Computed values

Task: estimate the DFT-PBEsol result for Al2CoCu (space group P4/mmm) (+0.8% uniaxial strain along [110]) (remark: without LO-TO splitting).
Answer: highest zone-center phonon 366 cm⁻¹

Task: estimate the DFT-PBEsol result for Al2Mg3N4 (space group C2/c, no. 15) (-1.5% biaxial strain in the (010) plane) (remark: without LO-TO splitting).
Answer: highest zone-center phonon 802 cm⁻¹

Task: estimate the DFT-PBEsol result for SiGe (space group I-4m2, no. 119) (remark: without LO-TO splitting).
Answer: highest zone-center phonon 471 cm⁻¹
As measured, Si0.5Ge0.5 (diamond-type random alloy, Fd-3m) has a highest zone-centre phonon of 490 cm⁻¹ (film, 300 K, Raman scattering).

Q: What does GFN1-xTB (tight binding) give for boron nitride (BN) (space group P-6m2, no. 187) (-3% uniaxial strain along [11-20]) (remark: without LO-TO splitting)?
A: The highest zone-center phonon is 1336 cm⁻¹.
Experiment gives unstrained BN (hexagonal, AA' stacking, P63/mmc) a highest zone-centre phonon of 1366 cm⁻¹ (Raman spectroscopy).

Task: estimate the SevenNet-0 (machine-learned potential) result for Pt5Hf (space group F-43m, no. 216) (remark: without LO-TO splitting).
Answer: highest zone-center phonon 262 cm⁻¹

Task: estimate the DFT-PBE result for HfVO4 (space group P-4m2) (remark: without LO-TO splitting).
Answer: highest zone-center phonon 683 cm⁻¹

Task: estimate the PET-OMat-S (machine-learned potential) result for Hg5S3Se2 (space group I-4m2, no. 119) (remark: without LO-TO splitting).
Answer: highest zone-center phonon 240 cm⁻¹

Q: What does rev-vdW-DF2 give for tetradymite-type Sb2SeTe2 (space group R-3m) (remark: without LO-TO splitting)?
A: The highest zone-center phonon is 173 cm⁻¹.
In experiments on Sb2SeTe2 (R-3m), the highest zone-centre phonon is 168 cm⁻¹ (rhombohedral tetradymite-type, 300 K, polarised micro-Raman).

Task: estimate the SevenNet-0 (machine-learned potential) result for Co4TiSc (space group F-43m, no. 216) (remark: without LO-TO splitting).
Answer: highest zone-center phonon 380 cm⁻¹

Task: estimate the DFT-PBEsol result for ditantalum pentoxide (Ta2O5) (space group Cmmm, no. 65) (+1% biaxial strain in the (001) plane, other dimensions held) (remark: without LO-TO splitting).
Answer: highest zone-center phonon 811 cm⁻¹

Q: What does EAM (force field) give for TiTaCu2 (space group Fm-3m) (remark: without LO-TO splitting)?
A: The highest zone-center phonon is 258 cm⁻¹.

Q: What does PET-OMat-S (machine-learned potential) give for Al3Ga3As5Sb (space group P3m1, no. 156) (+1% biaxial strain in the (0001) plane) (remark: without LO-TO splitting)?
A: The highest zone-center phonon is 359 cm⁻¹.